Calculated properties

DFT (LDA) predicts that GdLaO3 in P3m1 (remark: doubtful) has a hole mass (harmonic mean over directions) of 1.311 m_e.
LAK predicts that KNbO2S in P4mm (remark: doubtful: it includes the strain energy of another functional's geometry) has an energy of formation of -2.35 eV per atom.
DFT-PBEsol gives ReMoO6 in Imma (at a pressure of 4.5 GPa) a volume of 13.2 Å³ per atom.
DFT-PBEsol predicts that Al6N5P in P3m1 has a calculated band gap of 0.00 eV.
SevenNet-0 (machine-learned potential) predicts that Sr2CaO3 in P-3m1 (+1.2% biaxial strain in the (0001) plane) has a volume of 16.7 Å³ per atom.
DFT-PBE predicts that CsInTi2O6 in P4/mmm has an energy of formation of -2.18 eV per atom.
DFT-PBE gives PdNi in R-3m (starting prototype: CuPt) a net moment of 0.50 μB per atom.
DFT-PBE gives Zn3HgS2Se2 in Cm an energy of formation of -0.57 eV per atom.
DFT-r2SCAN gives MgZn2O3 in Cm (+1.2% biaxial strain in the (100) plane) a calculated band gap of 1.92 eV. Experimentally, MgZn2O3 (alloy, P63mc) has a band gap of 3.99 eV (film, optical transmission).
DFT-r2SCAN gives Al5PAs3Sb in Cm a volume of 23.6 Å³ per atom.
PBE+D3(BJ) predicts that W3MoS8 in Imm2 (-2% biaxial strain in the (010) plane) has a calculated band gap of 0.89 eV. Experiment gives Mo0.25W0.75S2 (alloy, P63/mmc) an optical gap of 1.9 eV (1 layer, reflectance contrast at room temperature).
DFT-PBEsol predicts that Hf2ZrSiO8 in Amm2 has a hole mass (harmonic mean over directions) of 2.598 m_e.
DFT-r2SCAN gives LaAgO3 in Pm-3m (at 10 GPa) a lattice constant a of 3.989 Å, a density of 7.714 g/cm³, a mean distance to the nearest neighbour of 2.160 Å, a shortest distance from Ag to its first shell of neighbours of 1.994 Å, a longest distance from Ag to its first shell of neighbours of 1.994 Å and a change in volume of -5.189 %.
DFT-PBEsol gives Ge3Si3N8 in R3 (-3% equibiaxial strain in (0001)) an energy relative to the unstrained cell of 31.87 meV/atom and a mean in-plane stress, positive in tension of -16.48 GPa.
DFT-PBEsol predicts that In2Ga4P5As in Cm has a lattice constant a of 20.62 Å, a lattice constant b of 3.952 Å, a lattice constant c of 6.533 Å, a density of 4.606 g/cm³, a mean distance to the nearest neighbour of 2.397 Å and a β of the conventional cell of 90.02 °.
DFT-r2SCAN gives Ga2ScBN4 in Pm (on the lattice of Ga2AlBN4) a mean electron mass of 0.34 electron masses.
DFT-PBEsol gives GaAlB2N4 in Cm (remark: doubtful) a mean electron mass of 0.73 electron masses.
LAK predicts that HfZr3O8 in Amm2 (remark: doubtful: it includes the strain energy of another functional's geometry) has an energy of formation of -3.82 eV per atom.
DFT-PBEsol gives Al2Au in I4/mcm (+2.25% equibiaxial strain in (110)) a volume of 17.4 Å³ per atom. In experiments on unstrained Al2Au (Fm-3m), the volume is 18.00 Å³/atom (diffraction).
DFT-PBE predicts that ScGe (scandium monogermanide) in Cmcm (-0.5% equibiaxial strain in (100)) has a density of states within about 0.2 eV of the Fermi level of 0.498 states/eV per atom and a mean Fermi velocity of 4.436 10⁵ m/s.
DFT-PBE gives ScGe2NbO6 in Amm2 (-3% equibiaxial strain in (001)) a volume of 13.7 Å³ per atom.
r2SCAN+D3(BJ) predicts that trigonal Te in P3221 (remark: without LO-TO splitting) has a top optical phonon of 138 cm⁻¹. In the lab, it shows a highest zone-centre phonon of 140 cm⁻¹ (trigonal, 300 K, Raman scattering).
DFT-PBEsol predicts that In5GaAs6 in P-4m2 has a volume of 27.3 Å³ per atom.
RPBE gives LiInSe2 in I4/mcm a volume of 25.5 Å³ per atom.